Computed values

1. MnFe3Si4 in R3, #146: DFT-r2SCAN magnetic polarization J 0.68 T, spin polarization ratio at the Fermi level -80 %
2. KScPuBr6 in P-31c, #163: r2SCAN+rVV10 magnetic polarization J 0.22 T
3. Co3Rh in Pmmn: DFT-r2SCAN magnetic polarization J 1.62 T, spin polarization ratio at the Fermi level -62 %
4. La4InGe in P21/m, #11: DFT-r2SCAN magnetic polarization J 0.033 T, spin polarization ratio at the Fermi level 27 %
5. Na3In3CrBr8 in C2/m, #12: r2SCAN+U+rVV10 magnetic polarization J 0.10 T
6. Ba3SrIrO6 in R-3c, #167: DFT-r2SCAN magnetic polarization J 0.063 T
7. BaVO3 in Cm, #8: r2SCAN+U magnetic polarization J 0.17 T
8. GdCo12B6 in R-3m, #166: DFT-r2SCAN magnetic polarization J 0.16 T, spin polarization ratio at the Fermi level -30 % [measured: saturation moment per atom = 0.0942 μB (4.2 K, at 5 T)]
9. ZrCoRhSn in F-43m, #216: DFT-r2SCAN magnetic polarization J 0.35 T, spin polarization ratio at the Fermi level 100 %
10. Fe6Co in R-3, #148: DFT-r2SCAN magnetic polarization J 2.54 T, spin polarization ratio at the Fermi level -61 %
11. HfMnP in Pnma: DFT-r2SCAN magnetic polarization J 0.56 T, spin polarization ratio at the Fermi level -48 % [measured: saturation moment per atom = 0.6667 μB (orthorhombic TiNiSi-type, 2 K, magnetometry)]
12. SrAgPuS3 in Cmcm, #63: DFT-r2SCAN magnetic polarization J 0.41 T
13. RbMnP2Se7 in P1, #1: r2SCAN+rVV10 magnetic polarization J 0.16 T, spin polarization ratio at the Fermi level 100 %
14. TiAu4Zn5 in P4/mmm: DFT-r2SCAN magnetic polarization J 0.074 T, spin polarization ratio at the Fermi level -2 %
15. CePtH in Cmcm, #63: DFT-r2SCAN magnetic polarization J 0.20 T, spin polarization ratio at the Fermi level 70 %
16. TiTaZn2 in P4/mmm, #123: DFT-r2SCAN magnetic polarization J 0.16 T, spin polarization ratio at the Fermi level 7 %
17. Pu2Cl3F2 in C2/m, #12: DFT-r2SCAN magnetic polarization J 0.78 T
18. V4CrMn5 in P4/mmm, #123: DFT-r2SCAN magnetic polarization J 0.13 T, spin polarization ratio at the Fermi level 14 %
19. Ac2MgMnS6 in P21/c, #14: DFT-r2SCAN magnetic polarization J 0.16 T
20. K4Pu3HfS8 in R-3m, #166: r2SCAN+rVV10 magnetic polarization J 0.45 T, spin polarization ratio at the Fermi level 100 %
21. ScMgFe4 in F-43m, #216: DFT-r2SCAN magnetic polarization J 1.18 T, spin polarization ratio at the Fermi level -59 %
22. V2O2F3 in P-1: r2SCAN+U magnetic polarization J 0.46 T
23. Y3Co8 in Im-3m: DFT-r2SCAN magnetic polarization J 0.82 T, spin polarization ratio at the Fermi level -28 %
24. VFe2Zn in Fm-3m, #225: DFT-r2SCAN magnetic polarization J 0.82 T, spin polarization ratio at the Fermi level -52 %